TlPbVCl6 (P312) by r²SCAN+U+rVV10 shifted to the HSE06 gap -> refractive index at 589 nm (across c) 2.04, refractive index at 589 nm (along c) 1.92
alluaudite-type KCu₄(AsO₄)₃ by r²SCAN+U -> mean Bader charge (K) 0.85 e, mean Bader charge (Cu) 1.30 e, mean Bader charge (As) 2.82 e, mean Bader charge (O) -1.21 e
tetragonal Mg₂HfTiRh₄ (P4/mmm, #123) by r²SCAN (remark: metallic, and in good metals electrons carry most of the heat) -> bulk over shear modulus 2.08, longitudinal sound speed 5.52 km/s, transverse sound speed 2.99 km/s, mean sound speed 3.33 km/s, Debye temperature 401 K, minimum lattice thermal conductivity 1.0 W/(m K)
orthorhombic RbGdMnTe₃ (Cmcm, #63) by r²SCAN+rVV10 -> energy of formation -1.3 eV per atom
rhombohedral Y₃ScRu₈ (R3m, #160), recoil-free γ-ray resonance absorption by ruthenium-99 by r²SCAN -> mean isomer shift against Ru metal 0.16 mm/s
orthorhombic Pd₁₄CuSi (Amm2, #38) by r²SCAN -> calculated band gap 0.0 eV
monoclinic AgBSe₂ (Cm, #8) by r²SCAN+rVV10 -> energy of formation -0.1 eV per atom
tetragonal BaAg₆As₂ (P4/mmm, #123) by r²SCAN -> quadrupole coupling size (As) 149 MHz, highest NQR line (As) 74.3 MHz
tetragonal Tl₂HgSnSe₄ (I4̄2m, #121) by HSE -> calculated band gap 1.1 eV [experiment: band gap 1.26 eV]
orthorhombic CrAsS (Pca2₁, #29) by r²SCAN shifted to the HSE06 gap -> calculated onset above band gap 0.56 eV, onset of direct absorption at 10 per μm 2.40 eV, direct absorption at 589 nm 0.00 per μm, efficiency of an ideal solar cell 0.5 μm thick by direct absorption 12.7 %
monoclinic K₃CeU₂Te₆ (C2/m, #12) by r²SCAN+rVV10 -> electron density of states mass 5.4 m_e, effective density of conduction states at 300 K 3.1e+20 per cm³, distance to the next conduction band of its spin 0.00 eV, hole mass 4.0 m_e, hole density of states mass 4.6 m_e, effective density of valence states at 300 K 2.4e+20 per cm³
SmMn4Al8 (I4/mmm) by r²SCAN (remark: With all its spins parallel, the crystal lies 14 meV per spin above this order in r2SCAN, which is far less than in the model. So its spins don't follow the model, and none of these values can be relied on) -> mean spins with what they induce (Mn) 2.62 μB
La3Rh3Bi4 (I-43d) by r²SCAN+rVV10 -> mean Bader basin volume (La) 22.3 Å³, mean Bader basin volume (Rh) 22.4 Å³, mean Bader basin volume (Bi) 30.4 Å³
La2AgAuZn4 (Amm2) by r²SCAN -> energy of formation -0.5 eV per atom
rhombohedral Mg₃MnRh₃ (R3̄m, #166) by r²SCAN -> nearest neighbours (Mg–Rh) 2.64 Å, nearest neighbours (Mn–Rh) 2.64 Å
monoclinic Sr₃TcO₆ (P2₁/c, #14) by r²SCAN -> volume 15 Å³ per atom